DFT results

Formula & Symmetry & Case & expt. & Method & Remark & Result \\
\hline
rocksalt BaS & Fm-3m & -1% [001] uniaxial strain & unstrained BaS (Fm-3m): density = 4.36 g/cm³ & DFT (PBEsol) & - & volumetric mass density 4.441 g/cc; average nearest-neighbor distance ⟨dNN⟩ 3.140 Å; shortest center-to-vertex distance in the S coordination polyhedron 3.140 Å; first-shell S bond distance (max.) 3.176 Å; mean lateral strain ε_lat 0.146 % \\
Ge2MoSi2Ti & C2 & - & - & DFT (PBEsol) & - & shortest center-to-vertex distance in the Ti coordination polyhedron 2.573 Å; first-shell Ti bond distance (max.) 3.237 Å \\
InAlAsSb & R3m & on the lattice of InGaAsSb & - & LAK & - & calculated energy gap 0.53 eV \\
Li2O & Pn-3m & - & - & DFT (PBEsol) & doubtful: the cell is unstable against strain in DFT & C11 47.33 GPa; C12 56.52 GPa; C44 32.36 GPa \\
K3OS2 & P3 & biaxially strained by -0.8% in the (0001) plane & - & DFT (PBE) & - & strain energy per atom 0.510 meV/atom; mean biaxial stress (tension positive) -0.315 GPa \\
Pb7S6Se & C2/m & -1% [001] uniaxial strain & - & DFT (PBEsol) & doubtful: the gap is so narrow that the bands may be crossed or inverted & calculated energy gap 0.10 eV \\
Ge3O4Se2 & C2 & - & - & DFT (PBE) & - & formation energy per atom -1.03 eV/atom \\
chalcopyrite InLiTe2 & - & - & band gap = 1.46 eV (chalcopyrite) & HSE06 hybrid DFT & - & calculated direct gap Eg,dir 2.137 eV \\
anti-Ruddlesden-Popper Ca4Sb2O & I4/mmm & - & volume = 25.53 Å³/atom (diffraction) & DFT (PBEsol) & - & volume per atom 24.9 Å³ per atom \\
CoTi & Pm-3m & with the lattice vectors of CoGa & - & DFT (PBE) & - & density of electronic states g(E) within roughly 0.2 eV on either side of the Fermi level 1.049 states/eV per atom; mean carrier speed at the Fermi energy 3.462 10⁵ m/s; spin polarization around the Fermi energy 12.71 %; largest local spin magnetic moment μ_spin 0.670 μB \\
SnZn2Se2Te & P-3m1 & - & - & SevenNet-l3i5 (machine-learned potential) & - & K0 54 GPa \\
Co3Ni2Pd5 & P3m1 & +3% [11-20] uniaxial strain & - & SevenNet-l3i5 (machine-learned potential) & - & volume per atom 13.5 Å³ per atom \\
LaTaO4 & Cmc21 & +3% shear strain between [100] and [010] & - & DFT (PBEsol) & - & strain energy per atom 2.041 meV/atom; shearing stress (τ) 1.600 GPa \\
Si3C2Ge & Cm & +1.5% biaxial strain in the (001) plane, other dimensions held & - & GFN1-xTB (tight binding) & - & strain energy per atom 6.609 meV/atom; mean biaxial stress (tension positive) 4.701 GPa \\
TaNb4CN4 & P3m1 & - & - & PET-OMAD-S (machine-learned potential) & without LO-TO splitting & top zone-centre optical mode 663 cm^-1 \\
B4N3P & P-43m & - & - & optB88-vdW & - & Poisson's ratio (Voigt–Reuss–Hill average) 0.141; HV (empirical estimate) 39.53 GPa; longitudinal wave velocity of the polycrystalline aggregate 13.87 km s⁻¹; polycrystalline transverse sound velocity 8.962 km s⁻¹; Debye temperature ΘD from the average sound velocity 1502 K \\